trigonal Cu2InScO4 (#164) | GGA-PBEsol | a-axis length: 3.256 Å | unit-cell edge length c: 11.44 Å
SnCr2SiSe6, nanosheet | GGA-PBE | a-axis length: 6.425 Å | cell length b: 11.14 Å | average nearest-neighbour interatomic distance: 2.453 Å | thickness between the outermost atoms: 3.256 Å | mean interatomic distance between tin and its 4 nearest neighbouring atoms: 2.577 Å
rhombohedral Sc2BiFeO6 (#146), Pb_Fe defect, 1 in every 4 substituted | GGA-PBEsol | a-axis length: 5.487 Å | unit-cell edge length c: 14.34 Å | average distance from the dopant site to its 6 nearest neighbors: 2.201 Å | relative change in mean atomic volume: 3.090 %
cubic C (#227) | GGA-PBEsol | a-axis length: 3.553 Å | crystallographic density Dx: 3.558 g/cm^3 | average nearest-neighbour interatomic distance: 1.538 Å | mean interatomic distance between carbon and its 4 nearest neighbouring atoms: 1.538 Å [measured: a = 3.567 Å (diamond, 298 K, natural specimen, X-ray diffraction), density 3.52 g/cm³ (diamond, CVD)]
rhombohedral AgInTe2 (#160) | GGA-PBEsol | a-axis length: 4.350 Å | unit-cell edge length c: 19.31 Å | crystallographic density Dx: 7.521 g/cm^3 | average nearest-neighbour interatomic distance: 2.846 Å | minimum distance between any two atoms: 2.755 Å [measured: AgInTe2 (chalcopyrite, I-42d): density 6.12 g/cm³ (X-ray)]
monoclinic BiSb3SeTe5 (#8) | PBE+D3(BJ) | a-axis length: 7.372 Å | cell length b: 4.256 Å | unit-cell edge length c: 19.94 Å
trigonal ordered Cd0.25Zn0.75O (#156), Cu_Zn defect (site 2 of 3), 1 in every 12 substituted | GGA-PBE | a-axis length: 3.350 Å | unit-cell edge length c: 11.01 Å | average distance from the dopant site to its 4 nearest neighbors: 2.020 Å | relative change in mean atomic volume: -0.172 %
monoclinic Ga2S3 (Cc) | GGA-PBE | a-axis length: 11.44 Å | cell length b: 6.550 Å | unit-cell edge length c: 7.126 Å [measured: a = 11.127, b = 6.412, c = 7.038 Å (monoclinic alpha'-Ga2S3, 300 K, powder XRD, on the paper's own axes)]
tetragonal Ti4AlSi3 (#139), As_Si defect (next to 4 Si and 8 Ti), 8.33% As doping | r²SCAN | a-axis length: 5.509 Å | unit-cell edge length c: 7.766 Å | average distance from the dopant site to its 12 nearest neighbors: 2.791 Å | relative change in mean atomic volume: 0.801 %
trigonal ZrSnC2 (#156) | GGA-PBE | a-axis length: 3.624 Å | unit-cell edge length c: 23.18 Å
trigonal PtNi2Cu2Al5 (#156) | LDA | a-axis length: 3.973 Å | unit-cell edge length c: 10.05 Å | crystallographic density Dx: 6.946 g/cm^3 | average nearest-neighbour interatomic distance: 2.406 Å | minimum distance between any two atoms: 2.333 Å
orthorhombic HfTaN2 (#38) | GGA-PBEsol | a-axis length: 5.480 Å | cell length b: 9.081 Å | unit-cell edge length c: 5.248 Å
monoclinic Fe2SbAsS2 (#7) | GGA-PBE | a-axis length: 5.913 Å | cell length b: 5.816 Å | unit-cell edge length c: 5.916 Å | crystallographic density Dx: 6.568 g/cm^3 | average nearest-neighbour interatomic distance: 2.288 Å | β (conventional cell): 112.2 degrees
tetragonal YMgBiSb (#129) | GGA-PBE | a-axis length: 4.479 Å | unit-cell edge length c: 10.83 Å
thiospinel CuCo2S4 | GGA-PBE | a-axis length: 9.473 Å [measured: a = 9.482 Å (spinel)]
TaWTe4 (Cm) | PBE+D3(BJ) | a-axis length: 13.53 Å | cell length b: 3.579 Å | unit-cell edge length c: 6.185 Å | crystallographic density Dx: 9.825 g/cm^3 | average nearest-neighbour interatomic distance: 2.730 Å | β (conventional cell): 98.89 degrees
rhombohedral ScGaAl2O6 (#146) | GGA-PBEsol | a-axis length: 4.979 Å | unit-cell edge length c: 13.24 Å
rhombohedral InAlO3 (#155), S_O defect (next to 2 Al and 2 In), 1 in every 24 substituted | r²SCAN | a-axis length: 5.242 Å | unit-cell edge length c: 13.80 Å | average distance from the dopant site to its 4 nearest neighbors: 2.277 Å | relative change in mean atomic volume: 3.531 %
HfTi5N6 (P-1) | GGA-PBEsol | a-axis length: 3.017 Å | cell length b: 5.221 Å | unit-cell edge length c: 7.965 Å
TiWGe2Si2 (F222) | GGA-PBEsol | a-axis length: 4.733 Å | cell length b: 8.373 Å | unit-cell edge length c: 8.674 Å | crystallographic density Dx: 8.369 g/cm^3 | average nearest-neighbour interatomic distance: 2.549 Å | minimum distance between any two atoms: 2.530 Å
BAlN2 (P3m1) | GGA-PBEsol | a-axis length: 2.851 Å | unit-cell edge length c: 4.669 Å | crystallographic density Dx: 3.326 g/cm^3 | average nearest-neighbour interatomic distance: 1.641 Å | mean interatomic distance between boron and its 4 nearest neighbouring atoms: 1.676 Å
GaAlNP (P3m1), Ge substituting for Al (3-fold site), 1 in 8 | GGA-PBEsol | a-axis length: 3.523 Å | unit-cell edge length c: 11.46 Å | average distance from the dopant site to its 3 nearest neighbors: 2.192 Å | relative change in mean atomic volume: 1.341 %
tetragonal SrNi2As2 (#139), biaxially strained by +3% in the ordered crystal's own (001) plane | GGA-PBE | a-axis length: 4.279 Å | unit-cell edge length c: 10.16 Å [measured: unstrained SrNi2As2 (ThCr2Si2-type tetragonal, I4/mmm): a = 4.137, c = 10.188 Å (single crystal, 124 K, single-crystal x-ray diffraction)]
tetragonal ScNi2Si2 (#139), Co_Ni defect, 10% Co doping | GGA-PBE | a-axis length: 3.814 Å | unit-cell edge length c: 9.609 Å | average distance from the dopant site to its 4 nearest neighbors: 2.259 Å | relative change in mean atomic volume: -0.241 %